Computed values

Co2Ga3Ni (P4/mmm) was studied in SevenNet-0 (machine-learned potential) (remark: doubtful: it relaxed to a cell whose proportions differ from the given one's by over 8%; without LO-TO splitting), where its top optical phonon equals 229 cm-1.

Within GW (G0W0 from r2SCAN), CSe2 (carbon diselenide) (Cmce) is found to have a calculated band gap of 4.71 eV.

Within MACE-MPA-0 (machine-learned potential), Al5GeNi6 (Cmmm) (remark: without LO-TO splitting) is found to have a top optical phonon of 335 cm-1.

MoSi2-type PdTi2 was studied in DFT (PBEsol), where its volume equals 15.5 Å³/atom. Experimentally, it has a volume of 16.00 Å³/atom (diffraction).

ZrS2 (zirconium disulfide) (Fd-3m) was studied in r2SCAN meta-GGA, where its calculated smallest direct gap equals 0.787 eV.

Cd3SnTe4 (Pm-3m) (+0.75% shear strain between [110] and [001]) was studied in r2SCAN meta-GGA, where its density of states within about 0.2 eV of the Fermi level equals 0.174 states/eV per atom, its energy relative to the unstrained cell equals 0.113 meV/atom and its shear stress equals 0.158 GPa.

Within r2SCAN meta-GGA, As2La6P3Te (C2/m) is found to have a volume of 29.5 Å³/atom.

Within HSE06 hybrid DFT, AuS3SnY (Cmcm) is found to have a calculated band gap of 1.40 eV.

Within HSE06 hybrid DFT, As2F12Pd (P-1) is found to have a calculated band gap of 2.85 eV.

Within HSEsol, Ag2Pd3 (P4/mmm) (ε_biax = +2% in the (001) plane) is found to have a mean in-plane stress, positive in tension of 2.352 GPa.

Pt2SSe5Ti (P3m1) (ε_biax = +3% in the (0001) plane) was studied in v2-sregTM, where its density of states within about 0.2 eV of the Fermi level equals 0.239 states/eV per atom.

Within r2SCAN meta-GGA, C (C2/m) (-0.5% uniaxial strain along [100]) is found to have a lattice constant a of 7.009 Å, a lattice constant b of 2.515 Å, a lattice constant c of 4.284 Å, a density of 3.287 g/cm³, a mean distance to the nearest neighbour of 1.515 Å and a shortest distance from C to its first shell of neighbours of 1.513 Å. When unstrained C (fcc) is measured, the density is 3.515 g/cm³.